Calculated properties

- low kalsilite (KAlSiO4), N_O (2-fold site), 12.5% N-doped: PBE net spin moment of the cell 1 μB, largest spin moment on one atom 0.782 μB
- TaNb3N4 (Imm2), (100) surface, 7.4 Å film: r2SCAN (remark: doubtful: it includes the strain energy of another functional's geometry) surface energy 2.8 J/m2
- K2Te (dipotassium telluride) (Fm-3m), (111) face, 9.5 Å slab: PBE ionization energy 3.5 eV
- ZrNbSi2 (R-3m): PBE volume 18 Å³/atom
- CdSnSbBi (11-20) surface (R3m), 7.0 Å slab: PBEsol computed band gap 0.0 eV
- In3Ga3PAs5 (R3), neutral P_In (site 2 of 3), 24-atom cell, μi = μi(pure element): PET-MAD-S 1.6 (machine-learned potential) formation energy 1.9 eV
- TiZrS4 (P3m1), neutral V_S (site 3 of 4), 24-atom supercell: PBE+D3(BJ) (remark: doubtful: the moment doesn't fit the electron count, so bands are partly filled on this k-mesh) computed widest gap near the Fermi level 0.223 eV, computed gap between filled and empty levels 0.000 eV
- ZnCdTe2 (P4/mmm): PBE+D3(BJ) density of states within about 0.4 eV of the Fermi level 0.398 states/eV per atom
- β-GaAlO3, N_O (next to 3 Al and 1 Ga), 5.56% N-doped: PBE net spin moment of the cell 1 μB, largest spin moment on one atom 0.441 μB
- HfZrC2 (R-3m), under +1% of biaxial strain in the (0001) plane ({111} on the underlying cubic axes): r2SCAN density of states within about 0.4 eV of the Fermi level 0.134 states/eV per atom
- CoNi2Si6 (P-3m1), neutral Si_Ni, 36-atom cell, μi = μi(pure element): PBEsol (remark: doubtful) formation energy 3.2 eV
- B2CSe (R3m): rev-vdW-DF2 volume 11 Å³/atom
- ScAlN2, (11-20) film, about 8 Å thick ({110} on the underlying cubic axes), with Ga for the outermost Al: PBEsol electron affinity 3.3 eV
- Ga3AlB2P6 (Cm): PBE lattice constant a 6.342 Å, lattice constant b 11.00 Å, lattice constant c 6.374 Å
- FeNiB2 (100) surface (Pmn21), 7.7 Å slab: PBE (remark: doubtful) work function 5.1 eV
- BAs (boron monoarsenide), two-dimensional crystal: HSE06 ionization energy 5.2 eV
- CdHgBeTe3 (P3m1): HSE06@PBE computed band gap 1.1 eV
- GaB3N3As (Cm), two-dimensional crystal, thickness of 2 layers: PET-MAD-S 1.6+D3(BJ) (machine-learned potential) cleavage energy 0.3 J/m2
- BiTaO4 (bismuth orthotantalate) (Cmmm): PBE volume 15 Å³/atom; vs measured: BiTaO4 (Pnna): volume = 13.72 Å³/atom (diffraction)
- Sc3In2N5 (Immm): PBEsol hole mass (harmonic mean over directions) 0.438 m_e
- Ga3NPAs (Cm): PBEsol lattice constant a 12.22 Å, lattice constant b 3.674 Å, lattice constant c 5.150 Å, β of the conventional cell 114.9 °
- ScZnAlO4 (R3m): SevenNet-0 (machine-learned potential) (remark: without LO-TO splitting) highest zone-center phonon frequency 674 cm-1
- HfMoC (P3m1), neutral Hf vacancy, 27-atom cell, from the pure elements: PBE formation energy 4.6 eV
- TaNbP2 (010) surface (Cm), 6.6 Å slab: PBEsol mean distance to the nearest neighbour 2.445 Å, distance between the film's outermost nuclei 5.250 Å, shortest distance between two atoms 2.384 Å